First-principles data

Measurements on YNi2 (Fd-3m) find a = 7.182 Å (C15). Within DFT (PBE), cubic YNi2 [Fd-3m] is found to have a unit-cell parameter a of 7.188 Å.

S_{I} (4-fold site) in tetragonal CsPbI3 [I4/mcm] (8.33% S) was studied in DFT (PBE), where its unit-cell parameter a equals 8.646 Å, its unit-cell edge length c equals 12.95 Å, its doped-site bond distance d_avg, averaged over the 2 nearest neighbours equals 2.641 Å and its ΔV_atom/V_atom equals -4.549 %.

trigonal TaMnAl10 [P312] was studied in DFT (PBEsol), where its unit-cell parameter a equals 4.875 Å and its unit-cell edge length c equals 8.777 Å.

Within DFT (PBE), Br_{S} in marcasite FeS2 (under +2% of biaxial strain in the (001) plane, 1 in 16) is found to have a unit-cell parameter a of 4.525 Å, a length of lattice vector b of 5.519 Å, a unit-cell edge length c of 3.398 Å, a doped-site bond distance d_avg, averaged over the 4 nearest neighbours of 2.434 Å and a ΔV_atom/V_atom of 1.196 %.

Within DFT (PBEsol), Ga_{Sn} in trigonal ordered Sn0.25Si0.75C [P3m1] (under -1.5% of biaxial strain in the (0001) plane (on the ordered crystal's own axes), 1 in 4) is found to have a unit-cell parameter a of 3.147 Å, a unit-cell edge length c of 10.54 Å, a doped-site bond distance d_avg, averaged over the 4 nearest neighbours of 1.989 Å and a ΔV_atom/V_atom of -0.435 %.

When Pt3Al (P4/mbm) is measured, a = 5.465, c = 7.804 Å (GaPt3 type, powder XRD with LaB6 standard). tetragonal Pt3Al [P4/mbm] was studied in DFT (PBEsol), where its unit-cell parameter a equals 5.452 Å and its unit-cell edge length c equals 7.831 Å.

Within DFT (PBEsol), Sn_{Ga} in trigonal GaAlNP [P3m1] (under +2% of biaxial strain in the (0001) plane (on the ordered crystal's own axes), 1 in 9) is found to have a unit-cell parameter a of 3.526 Å, a unit-cell edge length c of 5.812 Å, an average nearest-neighbor distance at the doped site of 2.129 Å and a ΔV_atom/V_atom of 1.172 %.

Within DFT-LDA, trigonal TiWAlC [P-3m1] is found to have a unit-cell parameter a of 2.985 Å and a unit-cell edge length c of 13.43 Å.

Within DFT (PBE), N substituting for Ge in SiGe [Pnma] (1 in 16) is found to have a unit-cell parameter a of 6.429 Å, a length of lattice vector b of 3.905 Å, a unit-cell edge length c of 6.750 Å, a doped-site bond distance d_avg, averaged over the 4 nearest neighbours of 2.075 Å and a ΔV_atom/V_atom of -3.900 %.

Within DFT (PBEsol), hexagonal CoNi [P-6m2] is found to have a unit-cell parameter a of 2.450 Å and a unit-cell edge length c of 3.991 Å.

orthorhombic VTa2NbC4 [Pmm2] was studied in r2SCAN meta-GGA, where its unit-cell parameter a equals 3.125 Å, its length of lattice vector b equals 4.404 Å and its unit-cell edge length c equals 6.232 Å.

Within PBE+D3(BJ), a vanadium atom occupying a Mo lattice site in trigonal ordered W0.5Mo0.5S0.5Se1.5 [P3m1] (1 in 4) is found to have a unit-cell parameter a of 3.249 Å, a unit-cell edge length c of 12.49 Å, a doped-site bond distance d_avg, averaged over the 6 nearest neighbours of 2.472 Å and a ΔV_atom/V_atom of -0.710 %.

Within rVV10, Ge_{Sb} in hexagonal SbNbS4 [P-6m2] (11.1% Ge) is found to have a unit-cell parameter a of 3.496 Å, a unit-cell edge length c of 12.23 Å, a doped-site bond distance d_avg, averaged over the 6 nearest neighbours of 2.530 Å and a ΔV_atom/V_atom of -1.127 %.

Within DFT (PBE), N_{O} (4-fold site) in rhombohedral InAlO3 [R32] (16.7% N) is found to have a unit-cell parameter a of 5.311 Å, a unit-cell edge length c of 13.73 Å, a doped-site bond distance d_avg, averaged over the 4 nearest neighbours of 2.085 Å and a ΔV_atom/V_atom of 1.839 %.

Experimentally, ZrO2 (Pca21) has a = 5.26, b = 5.068, c = 5.077 Å (diffraction, on the paper's own axes). Experimentally, ZrO2 (phase not stated) has a density of 6.1 g/cm³ (structural zirconia ceramic). orthorhombic ZrO2 [Pca2_1] was studied in DFT (PBEsol), where its unit-cell parameter a equals 5.257 Å, its length of lattice vector b equals 5.050 Å, its unit-cell edge length c equals 5.070 Å, its mass per unit volume equals 6.081 g/cm3, its average nearest-neighbor distance ⟨dNN⟩ equals 2.066 Å and its smallest interatomic separation equals 2.035 Å.

trigonal TiSnSe [P3m1] was studied in DFT (PBEsol), where its unit-cell parameter a equals 3.342 Å and its unit-cell edge length c equals 6.304 Å.

CoNi2Si6 [I4/mmm] was studied in DFT (PBE), where its unit-cell parameter a equals 3.819 Å, its unit-cell edge length c equals 16.20 Å, its mass per unit volume equals 4.846 g/cm3, its average nearest-neighbor distance ⟨dNN⟩ equals 2.325 Å and its smallest interatomic separation equals 2.320 Å.

Within DFT (PBE), a sheet of FeS is found to have a unit-cell parameter a of 3.601 Å, an average nearest-neighbor distance ⟨dNN⟩ of 2.180 Å, a vertical height h between the lowest and highest atoms of 2.456 Å and an average distance between Fe and its 4 nearest neighbours of 2.180 Å.

monoclinic TaSi3C2Ge2 [Pm] was studied in DFT (PBE), where its unit-cell parameter a equals 5.128 Å, its length of lattice vector b equals 2.994 Å and its unit-cell edge length c equals 7.624 Å.

Ga_{Sn} in tetragonal ordered MgSn0.5Si0.5N2 [I-4] (1 in 4) was studied in DFT (PBE), where its unit-cell parameter a equals 4.726 Å, its unit-cell edge length c equals 8.804 Å, its doped-site bond distance d_avg, averaged over the 4 nearest neighbours equals 1.981 Å and its ΔV_atom/V_atom equals -1.464 %.

Ge_{B} in tetragonal AlBSb2 [P-4m2] (1 in 8) was studied in DFT (PBEsol), where its unit-cell parameter a equals 4.048 Å, its unit-cell edge length c equals 5.881 Å, its doped-site bond distance d_avg, averaged over the 4 nearest neighbours equals 2.734 Å and its ΔV_atom/V_atom equals 3.240 %.

A (0001) film of Ga (about 12 Å thick) was studied in DFT (PBEsol), where its unit-cell parameter a equals 7.021 Å, its average nearest-neighbor distance ⟨dNN⟩ equals 2.630 Å and its vertical height h between the lowest and highest atoms equals 10.53 Å.

Within r²SCAN+D3(BJ), As_{Se} (site 2 of 4) in monoclinic ordered Hf0.75Zr0.25Se2 [P2/m] (1 in 16) is found to have a unit-cell parameter a of 6.154 Å, a length of lattice vector b of 3.738 Å, a unit-cell edge length c of 12.98 Å, a doped-site bond distance d_avg, averaged over the 3 nearest neighbours of 2.642 Å and a ΔV_atom/V_atom of -1.328 %.

Within DFT (PBE), Sn_{Ga} in orthorhombic ordered In0.5Ga0.5P [Pmn2_1] (under -2.25% of biaxial strain in the (001) plane, 1 in 8) is found to have a unit-cell parameter a of 3.953 Å, a length of lattice vector b of 7.944 Å, a unit-cell edge length c of 5.949 Å, a doped-site bond distance d_avg, averaged over the 4 nearest neighbours of 2.573 Å and a ΔV_atom/V_atom of 1.727 %.

Within PBE+D3(BJ), Cl_{S} (site 4 of 4) in monoclinic ZrTi2SnS8 [C2/m] (6.25% Cl) is found to have a unit-cell parameter a of 23.42 Å, a length of lattice vector b of 3.508 Å, a unit-cell edge length c of 6.177 Å, a doped-site bond distance d_avg, averaged over the 3 nearest neighbours of 2.684 Å and a ΔV_atom/V_atom of 1.183 %.

Within DFT (PBEsol), Cl_{Se} (site 2 of 2) in trigonal Cd3S2Se [P3m1] (16.7% Cl) is found to have a unit-cell parameter a of 4.190 Å, a unit-cell edge length c of 20.64 Å, a doped-site bond distance d_avg, averaged over the 4 nearest neighbours of 2.749 Å and a ΔV_atom/V_atom of 0.958 %.

Experimentally, ZrCoBi (F-43m) has a = 6.174 Å (polycrystal, X-ray diffraction). half-Heusler ZrCoBi was studied in r2SCAN meta-GGA, where its unit-cell parameter a equals 6.184 Å, its mass per unit volume equals 10.09 g/cm3, its average nearest-neighbor distance ⟨dNN⟩ equals 2.678 Å and its smallest interatomic separation equals 2.678 Å.

A (100) film of Tl2PbSnTe4 (about 7 Å thick ({0001} on the underlying hexagonal axes)) was studied in DFT (PBEsol), where its unit-cell parameter a equals 4.468 Å, its length of lattice vector b equals 7.706 Å, its average nearest-neighbor distance ⟨dNN⟩ equals 3.048 Å and its vertical height h between the lowest and highest atoms equals 6.624 Å.

In experiments on PdSb2 (Pa-3), a = 6.44 Å (C2 (pyrite type)) and the density is 8.625 g/cm³ (pyrite, 298 K). pyrite-type PdSb2 was studied in DFT (PBEsol), where its unit-cell parameter a equals 6.461 Å, its mass per unit volume equals 8.616 g/cm3, its average nearest-neighbor distance ⟨dNN⟩ equals 2.674 Å and its smallest interatomic separation equals 2.674 Å.

trigonal ZrN [P-3m1] was studied in DFT (PBEsol), where its unit-cell parameter a equals 3.166 Å and its unit-cell edge length c equals 5.647 Å.

Within r²SCAN+D3(BJ), Nb_{Zr} in trigonal ordered Zr0.5Ti0.5S2 [P-3m1] (1 in 4) is found to have a unit-cell parameter a of 3.502 Å, a unit-cell edge length c of 11.53 Å, a doped-site bond distance d_avg, averaged over the 6 nearest neighbours of 2.473 Å and a ΔV_atom/V_atom of -2.601 %.

C_{N} (next to 6 Nb) in hexagonal Nb3VN4 [P-6m2] (25% C) was studied in r2SCAN meta-GGA, where its unit-cell parameter a equals 2.958 Å, its unit-cell edge length c equals 10.86 Å, its doped-site bond distance d_avg, averaged over the 6 nearest neighbours equals 2.177 Å and its ΔV_atom/V_atom equals 1.223 %.